Ba3AlS4Cl (Pnma): theory against experiment

### Volume
| source | value | notes |
|---|---|---|
| r2SCAN+rVV10 | 27.36 Å³/atom | calculated |
| r2SCAN meta-GGA | 27.88 Å³/atom | calculated |
| lab | 27.31 Å³/atom | 296 K, diffraction |